{"formula": "Th2SbN2", "sg": "No. 139", "case": "-2% (001) biaxial strain", "xc": "DFT-PBEsol", "density of states within about 0.2 eV of the Fermi level [states/eV per atom]": 0.189, "energy relative to the unstrained cell [meV/atom]": 10.72, "mean in-plane stress, positive in tension [GPa]": -3.994}
{"formula": "L12 Pt3In", "sg": "Pm-3m", "case": "+1.6% biaxial strain in the (111) plane", "xc": "DFT-PBEsol", "lattice constant a [Å]": 4.016, "density [g/cm³]": 17.96, "mean distance to the nearest neighbour [Å]": 2.811, "shortest distance from In to its first shell of neighbours [Å]": 2.811, "longest distance from In to its first shell of neighbours [Å]": 2.868, "strain normal to the (111) plane [%]": -1.477, "lab value": "unstrained Pt3In (Cu3Au type, Pm-3m): a = 3.99 Å; unstrained Pt3In (yixunite, Pm-3m): density = 18.33 g/cm³ (given as specific gravity)"}
{"formula": "Sn2BiNbO6", "case": "atomically thin sheet, +1.6% equibiaxial in-plane strain", "xc": "DFT (r2SCAN)", "calculated band gap [eV]": 2.98}
{"formula": "BaMg2Bi2", "sg": "No. 164", "xc": "GW (G0W0 from PBE)", "calculated band gap [eV]": 0.99}
{"formula": "TiMoS4", "sg": "No. 187", "xc": "DFT (r2SCAN)", "remark": "doubtful", "density of states within about 0.2 eV of the Fermi level [states/eV per atom]": 0.148}
{"formula": "PZT 50/50 (Pb2ZrTiO6)", "sg": "No. 99", "case": "-3.6% biaxial (110) strain at constant perpendicular cell length", "xc": "DFT-PBEsol", "mean distance to the nearest neighbour [Å]": 2.017, "shortest distance from Zr to its first shell of neighbours [Å]": 1.961, "longest distance from Zr to its first shell of neighbours [Å]": 2.157}
{"formula": "gold (Au)", "sg": "No. 229", "xc": "revPBE+SOC", "mean Fermi velocity [10⁵ m/s]": 13.64}
{"formula": "Cu2BiSbS4", "sg": "No. 11", "xc": "PBE+D4", "volume [Å³/atom]": 21.1}
{"formula": "HfMoSe2Te2", "case": "atomically thin sheet", "xc": "DFT-PBEsol", "mean distance to the nearest neighbour [Å]": 2.628, "height between the outermost atoms [Å]": 3.555, "lattice constant a [Å]": 3.557, "lattice constant b [Å]": 6.108, "mean distance from the Mo site to its 6 nearest neighbours [Å]": 2.658}
{"formula": "InAl5P6", "sg": "No. 25", "xc": "DFT-PBEsol", "remark": "doubtful", "electron effective mass [m_e]": 0.36}
{"formula": "Ba2ZrPbO6", "sg": "No. 123", "case": "-3% axial strain in the [001] direction", "xc": "GLLB-SC", "electron effective mass [m_e]": 0.28}
{"formula": "8H-ZnS", "sg": "P63mc", "case": "+3% uniaxial strain along [0001]", "xc": "Stillinger-Weber (force field)", "volume [Å³/atom]": 20.0, "lab value": "unstrained ZnS (8-layer polytype, P63mc): volume = 19.71 Å³/atom (diffraction)"}
{"formula": "SbGaSe2Te", "sg": "No. 8", "case": "+1.2% axial strain in the [001] direction", "xc": "PBE+D3(BJ)", "longest distance from Ga to its first shell of neighbours [Å]": 2.821, "mean transverse strain [%]": -0.454}
{"formula": "PtSn4-type IrSn4", "case": "-0.75% (001) biaxial strain", "xc": "DFT-PBE", "remark": "doubtful", "density of states within about 0.2 eV of the Fermi level [states/eV per atom]": 0.415}
{"formula": "ordered AlP0.5Sb0.5", "sg": "No. 160", "xc": "MACE-MPA-0 (machine-learned potential)", "remark": "without LO-TO splitting", "highest zone-center phonon [cm-1]": 408}
{"formula": "HFeO2", "sg": "No. 62", "xc": "TPSS", "magnetic moment [μB/atom]": 0.25}